NiLiP$_{3}$O$_{9}$ (space group R3, no. 146) | PBE | magnetic moment 0.1 μ_B/atom
CrF$_{2}$ (space group P2$_{1}$/c, no. 14), (100) plane strained biaxially by -1.2% | PBEsol+U | magnetic moment 1.3 μ_B/atom
IrCo (space group R-3m), -0.75% biaxial strain in the (0001) plane | PW91 (remark: not the ground state) | magnetic moment 0.7 μ_B/atom
AgCo (space group P$\bar{6}$m2, no. 187), uniaxial strain ∥ [1$\bar{1}$00]: -3.6%, transverse dimensions constant | WC | magnetic moment 0.8 μ_B/atom
ZnMnAsBr (space group P3m1, no. 156), at p = 4 GPa | PW91 | magnetic moment 1.1 μ_B/atom
SbFeO$_{2}$F$_{2}$ (space group C2/c, no. 15), (100) plane strained biaxially by +2% | LAK | magnetic moment 0.0 μ_B/atom
CoRuMoTi (space group Pmmm, no. 47), lattice fixed to that of WMoRuCo | PBE | magnetic moment 0.0 μ_B/atom
HgMnCs$_{2}$F$_{6}$ (space group I4/mmm, no. 139) | r²SCAN | magnetic moment 0.0 μ_B/atom
Cr$_{2}$MnO$_{4}$ (space group F$\bar{4}$3m, no. 216), (001) plane strained biaxially by +1% | r²SCAN | magnetic moment 0.9 μ_B/atom [measured: unstrained Cr2MnO4 (Fd-3m): saturation moment per atom = 0.176 μB]
FeI2, sheet, -1.2% biaxial strain in its plane | PBE | magnetic moment 1.3 μ_B/atom
VCr$_{3}$Tl$_{2}$O$_{8}$ (space group R$\bar{3}$m, no. 166) | PBE+U | magnetic moment 0.9 μ_B/atom
VMoS$_{4}$ (space group P$\bar{6}$m2, no. 187) | PBE | magnetic moment 0.1 μ_B/atom
LuNi5 (space group P6/mmm), +2.4% biaxial strain in the (11-20) plane, other dimensions held | WC | magnetic moment 0.3 μ_B/atom
MnLi$_{2}$F$_{6}$ (space group P$\bar{3}$m1, no. 164) | PBE+U | magnetic moment 0.3 μ_B/atom
hexagonal perovskite VBaS$_{3}$ | r²SCAN | magnetic moment 0.2 μ_B/atom
CrCuO$_{2}$ (space group C2/m, no. 12), (001) plane strained biaxially by +1% | PBEsol+U | magnetic moment 0.0 μ_B/atom
SnNiMn$_{5}$Ge (space group Amm2, no. 38) | PBE | magnetic moment 1.1 μ_B/atom
Zn$_{6}$MnV (space group P4/mmm, no. 123) | AM05 (remark: doubtful) | magnetic moment 0.2 μ_B/atom
NiI$_{2}$ (space group C2/m, no. 12), uniaxially strained by -0.8% along [100] | PBE | magnetic moment 0.0 μ_B/atom
VTi$_{3}$O$_{8}$ (space group C2/m, no. 12) | PW91 | magnetic moment 0.1 μ_B/atom
FeBaNaO$_{3}$ (space group Cmce, no. 64) | r²SCAN | magnetic moment 0.0 μ_B/atom
Co$_{5}$CuO$_{8}$ (space group F$\bar{4}$3m, no. 216) | PBE | magnetic moment 0.3 μ_B/atom
L21 AlFeCo$_{2}$, uniaxially strained by +1.5% along [001] | WC | magnetic moment 1.2 μ_B/atom [measured: unstrained AlFeCo2 (Fm-3m): saturation moment per atom = 1.175 μB (polycrystal, 10 K, M-H loop)]
NdOCl (space group Cmme, no. 67) | PBE | magnetic moment 0.0 μ_B/atom
MnFeNi2 (space group P4/mmm) | r²SCAN | magnetic moment 2.0 μ_B/atom
Cr$_{2}$BiTlO$_{6}$ (space group Pmm2, no. 25), lattice fixed to that of TlBiMo$_{2}$O$_{6}$ | HSE06 | magnetic moment 0.4 μ_B/atom
Ru2FeSi (space group Fm-3m), on the lattice of Ru2GeSi | LDA | magnetic moment 0.9 μ_B/atom
antiperovskite NiFe$_{3}$N | LDA | magnetic moment 1.2 μ_B/atom [measured: saturation moment per atom = 1.43 μB (powder)]
FeV$_{9}$O$_{15}$F$_{5}$ (space group Amm2, no. 38) | r²SCAN | magnetic moment 0.6 μ_B/atom
Rh$_{4}$V$_{3}$CaO$_{12}$ (space group Im$\bar{3}$, no. 204) | r²SCAN | magnetic moment 0.2 μ_B/atom
TiCo$_{6}$SiGe$_{5}$ (space group P6mm, no. 183), at p = 15 GPa | PBEsol | magnetic moment 0.0 μ_B/atom
MnTe (space group P63/mmc), +1.2% biaxial strain in the (0001) plane | r²SCAN | magnetic moment 1.7 μ_B/atom